First-principles data

rev-vdW-DF2 run on Sn2Si3Ge5 (R3m, No. 160) finished: ΔH_f = 0.1 eV atom⁻¹
DFT (PBEsol) run on LaYFe2Ge2Si4 (Amm2), on the lattice of LaYRu2Ge2Si4 finished: lowest zone-center optical phonon frequency (negative if imaginary) = 85.26 cm⁻¹
MACE-MPA-0 (machine-learned potential) run on Sc2ZrPd3 (P4/mmm, No. 123) (remark: without LO-TO splitting) finished: highest Γ-point phonon frequency = 197 cm⁻¹
DD-r2SCANH run on MgV2O6 (magnesium metavanadate) (C2/m, No. 12) (remark: doubtful: the cells may differ in a second way, such as a distortion that only some of them made, so their differences needn't come from the stated change) finished: calculated VBM–CBM gap = 5.0 eV
DFT (r2SCAN) run on SrMgIn2 (Fm-3m, No. 225) (remark: without LO-TO splitting) finished: highest Γ-point phonon frequency = 147 cm⁻¹
DFT (r2SCAN) run on SrCoO6Br (P312, No. 149), uniaxial [0001] strain of +1% finished: static dielectric constant ε_0 = 10
HSEsol run on In4BAs2PSb2 (Cm, No. 8) finished: hole effective mass m_h* harmonically averaged over directions = 0.092 m_0, formation energy referenced to the Cm phases of In4BAs3Sb2 and In4BP3Sb2 = 4.582 meV per atom
DFT (PBEsol) run on D0a NbNi3, ε_biax = -0.8% in the (010) plane finished: cell volume per atom = 12 Å³/atom [experiment: unstrained NbNi3 (Pmmn): volume = 12.32 Å³/atom (diffraction)]
DFT (r2SCAN) run on SrSnBr6 (Fm-3m, No. 225) (remark: doubtful) finished: hole effective mass m_h* harmonically averaged over directions = 1.710 m_0
DFT (r2SCAN) run on In4AlN5 (Imm2) finished: cell volume per atom = 14 Å³/atom
DFT (r2SCAN) run on NiAlO3 (R-3, No. 148) (remark: without LO-TO splitting) finished: highest Γ-point phonon frequency = 680 cm⁻¹
BEEF-vdW run on ZrTe2 (zirconium(IV) telluride) (R-3m, No. 166), ε_biax = +1% in the (0001) plane finished: cell volume per atom = 34 Å³/atom